Computed values

crystal; symmetry; case; experiment; method; average volume per atom [Å^3/atom]
CaGeS2; R-3m, #166; -; -; rSCAN; 22
Hf3TaC4; Pm-3m, #221; -; -; DFT (PBEsol); 12
TaGeSi; I4mm, #107; +1% uniaxial strain along [110]; -; PET-OMat-S (machine-learned potential); 16
NaLiNb2O6; R3, #146; -3.6% biaxial strain in the (0001) plane; -; PET-OMat-S (machine-learned potential); 11
Ge2SSe; R-3m, #166; -; -; DFT (PBE); 21
HfTi3Si2Ge2; Pm, #6; +1% uniaxial strain along [100]; -; DFT (PBE); 16
LiBiHfTiO6; F-43m; -; -; r2SCAN meta-GGA; 12
OsSnTe; Pmn2_1, #31; -; -; DFT (PBE); 22
Sr2Zr2OSe5; Amm2, #38; at 3 GPa; -; DFT (PBE); 25
AlB2-type TaB2; -; -; volume = 8.93 Å³/atom (diffraction); MACE-MPA-0 (machine-learned potential); 9
ZrTiN2; P-6m2, #187; -; -; DFT (PBEsol); 11
NaLaHf2O6; I-42m, #121; +2% biaxial strain in the (110) plane; -; DFT (PBE); 14
MoSTe; P-3m1; -; -; PBE+D3(BJ); 21
Cr5FeSe3Te3; P3m1, #156; -0.5% biaxial strain in the (0001) plane; -; DFT (PBEsol); 18
Ga2AlP2As; P3m1, #156; -; -; MACE-MPA-0 (machine-learned potential); 22
GeSiP2Cl2; Pmm2; -; -; r²SCAN+D3(BJ); 24
Si4C3Ge; P-43m, #215; -; -; r2SCAN meta-GGA; 13
VTaCSi; R3m, #160; -; -; MACE-MPA-0 (machine-learned potential); 13
willemite-II Si3N4; -; -; Si3N4 (P63/m): volume = 10.39 Å³/atom (150 K, diffraction); DFT (PBE); 10
TiTaSi2; Pmm2, #25; -; -; PET-MAD-S 1.6 (machine-learned potential); 15
cubic perovskite PbSnO3; Pm-3m; -; PbSnO3 (Fd-3m): volume = 15.39 Å³/atom (diffraction); r2SCAN meta-GGA; 13
W3MoO12; P4mm, #99; at 16 GPa; -; SevenNet-0 (machine-learned potential); 13
IrPt3Si4; Pm, #6; -; -; DFT (PBE); 15
Hf2TiNb3N6; P3m1, #156; -; -; PET-OMAD-S (machine-learned potential); 11
Zn2SSe; R3m, #160; -; -; Stillinger-Weber (force field); 21
HfZrTiN3; Imm2, #44; +1.5% biaxial strain in the (001) plane; -; DFT (PBEsol); 11
EuCuZn4; Cmmm, #65; -; -; PBE+U; 19
Ba2NbSnO6; I4/m, #87; -; -; MACE-MPA-0 (machine-learned potential); 15
Ca2Ti4V2O13; C2/m; -; -; PBE+U; 13
ZrGeSi2O8; P3, #143; at 8 GPa; -; rigid-ion Morse (force field); 17
SmNiFeSn2; I-4m2, #119; at 2 GPa; -; MACE-MPA-0 (machine-learned potential); 20
Al2AsSb; R3m, #160; -; -; MACE-MPA-0 (machine-learned potential); 26